Calculated properties

Sr6N2BiP (Fm-3m) / DFT-r2SCAN / theoretical density: 4.830 g/cm³ / mean nearest-neighbour distance: 2.787 angstrom / cell length a: 10.30 angstrom / ⟨d_NN⟩ (P site, 12-fold coordination): 3.640 angstrom
Mo3Ta5 (P4/mmm) / r2SCAN+rVV10 (remark: doubtful: it includes the strain energy of another functional's geometry) / formation energy: -0.17 eV atom⁻¹
TiMnF6 (Fm-3m), -0.5% biaxial strain parallel to (111) / DFT-r2SCAN / magnetization M: 0.62 μB per atom
W3TiS4Se4 (P3m1) / GAM / density of electronic states g(E) within roughly 0.4 eV on either side of the Fermi level: 0.150 states/eV per atom
SnPbGePAs (P1), cell parameters taken from CdSnGePAs / DFT-r2SCAN / density of electronic states g(E) within roughly 0.2 eV on either side of the Fermi level: 0.304 states/eV per atom
HfTeF2 (Pmmn) / DFT-r2SCAN / formation energy: -2.64 eV atom⁻¹
Pt4SiGe3 (Pmm2) / OFR2 / density of electronic states g(E) within roughly 0.2 eV on either side of the Fermi level: 0.836 states/eV per atom
Ba2CoPtN (P4/mmm), on the lattice of Ca2CoPtN / PET-OMat-S (machine-learned potential) / stiffness matrix element C11: 341.3 GPa / stiffness matrix element C12: 95.19 GPa / stiffness matrix element C13: 133.4 GPa / stiffness matrix element C33: 376.5 GPa / stiffness matrix element C44: 39.03 GPa
Ag5SbS4 (C2/m), under uniaxial strain of -2% in the [100] direction / MACE-MPA-0 (machine-learned potential) / volume per atom: 20.9 Å³/atom [measured: unstrained Ag5SbS4 (Cmc21): volume = 20.87 Å³/atom (diffraction)]
scheelite WSrO4, [001], [100] shear strain component = +1.5% / DFT-HSE06 / theoretical lowest direct band-gap energy E_dir: 5.951 eV
cubic perovskite AlLaO3 / DFT-PBEsol / median optical transition energy E_med: 8.638 eV
Mg4HgSe5 (R-3m) / DFT-PBEsol / minimum optical phonon frequency ω_min at the Γ point (imaginary modes negative): -29.33 cm-1 / onset of the high-absorption region (α ≥ 10/μm): 2.150 eV / 589 nm reflectivity: 33.15 % / RI at 589 nm: 3.660 / absorption index k at 589 nm: 0.428 / RI at 193 nm: 2.212
Ta2WCo9 (R3m), +1.5% biaxial strain in the (10-10) plane / EAM (force field) / strain energy: 3.380 meV atom⁻¹ / ⟨σ_∥⟩ (tension positive): 2.888 GPa
Ga4Ru3Mn (P4/mmm) / DFT-PBEsol / minimum optical phonon frequency ω_min at the Γ point (imaginary modes negative): 75.69 cm-1
Ag2SrS2 (I4/mmm) / DFT-PBEsol / stiffness matrix element C33: 114.9 GPa / stiffness matrix element C44: 7.60 GPa / Poisson's ratio (Voigt–Reuss–Hill average): 0.373 / longitudinal sound speed in the polycrystalline material: 3.987 km s⁻¹ / aggregate shear-wave velocity V_S: 1.794 km s⁻¹ / Debye temperature Θ_D from the average sound velocity: 220.2 K
Al6Se5S (P3m1), at 1 GPa / r2SCAN+D4 / average electron effective mass: 0.46 m_e
VHfTa2C3 (Cm) / LAK (remark: doubtful: it includes the strain energy of another functional's geometry) / formation energy: -0.70 eV atom⁻¹
InAlSc4Si4 (P4/m) / DFT-PBEsol / density of electronic states g(E) within roughly 0.2 eV on either side of the Fermi level: 0.355 states/eV per atom
ZrTiMoPd (P4mm) / DFT-HSE06 (remark: doubtful: it includes the strain energy of another functional's geometry) / formation energy: -0.44 eV atom⁻¹
C6H5FN2 (P-1) / HSE06+D3 / volume per atom: 10.4 Å³/atom
HgCoCd2Te4 (Pmm2) / DFT-PBEsol (remark: doubtful: it relaxed to a cell whose proportions differ from the given one's by over 8%) / largest atomic spin magnetic moment: 1.883 μB
CuCo2NbTi (Cmmm) / DFT-r2SCAN / volume per atom: 13.4 Å³/atom
Cd3GeS3Te (Amm2), cell parameters taken from Cd3SnS3Te / DFT-PBEsol / 589 nm reflectivity: 40.08 % / RI at 589 nm: 3.996 / absorption index k at 589 nm: 1.311 / RI at 193 nm: 1.287 / absorption index k at 193 nm: 1.607
RuO4 (C2/c), at 3 GPa / HSE06+D3 / theoretical bandgap energy: 3.64 eV
Mn5Pt (Pmmm), on the lattice of Mn5Co / PBEsol+DMFT / theoretical bandgap energy: 0.00 eV
Ni3Co4 (I4/mmm) / DFT-PBEsol / magnetization M: 1.19 μB per atom
LaCuGa3 (I4mm), +2% uniaxial strain along [110] / DFT-r2SCAN / average transverse strain: -0.479 %
PdPt6Fe (Pmm2) / HISS / theoretical bandgap energy: 0.00 eV
Ag4Pt4Bi (I4/mmm) / WC / density of electronic states g(E) within roughly 0.2 eV on either side of the Fermi level: 0.528 states/eV per atom
WC-type MoP, +1% biaxial strain parallel to (11-20) / PBEsol+SOC / volume per atom: 14.3 Å³/atom [measured: unstrained MoP (P-6m2): volume = 14.35 Å³/atom (diffraction)]
In5IrHf (P4/mmm) / DFT-HSE06 / density of electronic states g(E) within roughly 0.2 eV on either side of the Fermi level: 0.363 states/eV per atom
GaIn4AsSb4 (Imm2), -1.6% biaxial strain parallel to (001) / DFT-r2SCAN / cell length a: 4.452 angstrom / b-axis lattice constant: 4.453 angstrom / c-axis length: 32.35 angstrom / theoretical density: 5.651 g/cm³ / mean nearest-neighbour distance: 2.726 angstrom / distance from arsenic to the closest atom in its first coordination shell: 2.675 angstrom